DFT results

Ni2RhZn2 (space group C2/m) was studied in r²SCAN, where its formation energy equals -0.17 eV/atom.

GaAs, doped with 10^19.25 cm⁻³ Be, grown at 900 °C with anion share 0.5 was studied in our DFT code (r2SCAN), where its log10 of the holes per cm³ equals 19.25, its log10 of the compensating charge per cm³ equals 13.34, its log10 of the solubility per cm³ equals 20.69 and its supersaturation equals -0.781 eV.

Within r2SCAN+rVV10, ScNi3H(111) (space group Pm-3m) (non-spin-polarized) is found to have a surface energy of 1.66 J/m2.

BAs:Be ([Be] = 10^18 cm⁻³, growth temperature 900 °C, anion share 1) was studied in our DFT code (r2SCAN), where its log10 of the holes per cm³ equals 17.86, its acceptor level equals 0.0464 eV, its log10 of the solubility per cm³ equals 19.52 and its supersaturation equals -0.633 eV.

LiUN2 (space group I41/amd) was studied in r²SCAN, where its magnetic moment equals 0.00 μB/atom.

DyNi2Ge2 (space group I4/mmm) was studied in r²SCAN, where its formation energy equals -0.72 eV/atom.

The (0001) surface of SrHfS2 (space group P63/mmc) was studied in r²SCAN, where its surface energy equals 1.00 J/m2.

Ru4SiP(100) (space group Pmc2_1) was studied in learned potential, on a structure that it relaxed and DFT didn't, where its adsorption energy of N by a learned potential, which relaxed the structure equals -0.50 eV, its adsorption energy of O by a learned potential, which relaxed the structure equals 0.05 eV and its adsorption energy of N less that of O by a learned potential, which relaxed the structure equals -0.55 eV.

Within r2SCAN+rVV10, CaHg2F6 (space group I4/mmm) is found to have a hole mass in the heaviest direction of 8.86 mₑ, a holes' distance to the next band at their edge of 0.00 eV, an electrons' least distance to the next band, among the states near their edge of 2.41 eV and a holes' least distance to the next band, among the states near their edge of 0.00 eV.

Within VASP (rev-vdW-DF2), zeolitic SiO2 (IZA code STF) under 2.2 bar at 284 K (20% Xe, balance Kr, regeneration at 0.02 bar) is found to have a working capacity of 0.855 mmol/g and a share released of 64.2 %.

Within r2SCAN+rVV10, rock-salt TaC (space group Fm-3m) is found to have a bulk modulus of 346 GPa, a shear modulus of 236 GPa and a Young's modulus of 576 GPa. When TaC (Fm-3m) is measured, the bulk modulus is 283 GPa (rock salt, single crystal, from measured single-crystal elastic constants), the shear modulus is 216 GPa (room-temperature experiment of Brown et al. 1966) and the Young's modulus is 550 GPa.

CsCl-type thallous bromide (space group Pm-3m) was studied in r2SCAN+rVV10, where its density equals 7.68 g/cm³, its energy above competing phases equals -204 meV/atom and its cohesive energy equals 2.87 eV/atom. Experimentally, it has a density of 7.56 g/cm³ (CsCl type) and a cohesive energy of 2.389 eV per atom (CsCl type).

Within r²SCAN, Ru2AuAl3 (space group P4/mmm) is found to have a volume of 14.0 Å³/atom.

Within HSE06, WMo2O9 (space group P2_1/m) is found to have a theoretical band gap of 3.02 eV.

Si: the Si(001) surface with 1 P and 1 H added, and 3 Si removed, structure 4d7854 was studied in r²SCAN, where its energy from the start equals -2.73 eV.

LiHf2 (space group P-3m1) was studied in r2SCAN+rVV10, where its volume equals 21.9 Å³/atom.